1. HfNb<sub>2</sub>N [P4/nmm], +3% biaxial strain in the (001) plane: PET-MAD-S 1.6 (machine-learned potential) volume 15.4 Å³ per atom
2. wurtz-stannite Cu<sub>2</sub>ZnSiS<sub>4</sub>, +2.25% uniaxial strain along [001]: r2SCAN meta-GGA volume 18.1 Å³ per atom [experiment: unstrained Cu2ZnSiS4 (Pmn21): volume = 18.26 Å³/atom (296 K, diffraction)]
3. B19 CdAu [Pmma]: r2SCAN+SOC volume 18.7 Å³ per atom [experiment: volume = 18.27 Å³/atom (diffraction)]
4. L12 Ni3Sn [Pm-3m], +3% biaxial strain in the (001) plane: r2SCAN meta-GGA volume 12.9 Å³ per atom [experiment: unstrained Ni3Sn (Pm-3m): volume = 13.03 Å³/atom (diffraction)]
5. CaNiMnGe<sub>2</sub> [I-4m2]: HSE06 hybrid DFT volume 17.9 Å³ per atom
6. Zr3InN [Pm-3m]: MS-B86bl volume 18.3 Å³ per atom
7. Mg3Pt2ZnGa3 [P-62m]: HSEsol volume 15.9 Å³ per atom
8. ordered Mg<sub>0.5</sub>Cd<sub>0.5</sub>Cl [C2/m]: PET-OMat-S (machine-learned potential) volume 31.7 Å³ per atom
9. RbTaSBr<sub>4</sub> [C2]: optB88-vdW volume 30.8 Å³ per atom
10. TaRe [Pm-3m]: r2SCAN meta-GGA volume 16.2 Å³ per atom
11. ordered Ga<sub>0.5</sub>Al<sub>0.5</sub>P<sub>0.75</sub>Sb<sub>0.25</sub> [P3m1]: DFT-LDA volume 21.7 Å³ per atom
12. HfPtGa [P6<sub>3</sub>/mmc]: HISS+SOC (remark: doubtful: it relaxed to a cell whose proportions differ from the given one's by over 8%) volume 17.0 Å³ per atom
13. Ta<sub>2</sub>AlC MAX phase [P6<sub>3</sub>/mmc], -1.2% biaxial strain in the (10-10) plane: PET-OMAD-S (machine-learned potential) volume 13.9 Å³ per atom
14. Hf<sub>2</sub>MoVN<sub>2</sub> [Pm]: SevenNet-l3i5 (machine-learned potential) volume 13.3 Å³ per atom
15. MgLa<sub>3</sub>N [Pm-3m]: r2SCAN meta-GGA volume 27.8 Å³ per atom
16. LaCuO<sub>3</sub> [R-3c], -1.2% uniaxial strain along [0001]: mBEEF volume 11.5 Å³ per atom [experiment: unstrained LaCuO3 (R-3c): volume = 11.54 Å³/atom (diffraction)]
17. AlIn3P4 [Pm-3m]: DFT-LDA volume 19.1 Å³ per atom
18. YRuGa [P-62m]: PET-OMat-S (machine-learned potential) volume 18.8 Å³ per atom
19. Ti<sub>2</sub>Ru<sub>3</sub>Sn [P-3m1]: PET-OMat-S (machine-learned potential) volume 15.3 Å³ per atom
20. ordered Sr<sub>1.5</sub>Ca<sub>0.5</sub>Cu [P4/mmm]: r2SCAN meta-GGA volume 33.5 Å³ per atom
21. TiMoSe<sub>2</sub>Te<sub>2</sub> [P-6m2]: r2SCAN+rVV10 volume 23.9 Å³ per atom
22. TiPdPt [P63/mmc]: DFT-LDA volume 14.8 Å³ per atom
23. CsCdSb [P63/mmc]: HSE06 hybrid DFT volume 41.2 Å³ per atom
24. TiS [I4<sub>1</sub>md]: GFN1-xTB (tight binding) volume 15.7 Å³ per atom [experiment: TiS (R-3m): volume = 14.86 Å³/atom (diffraction)]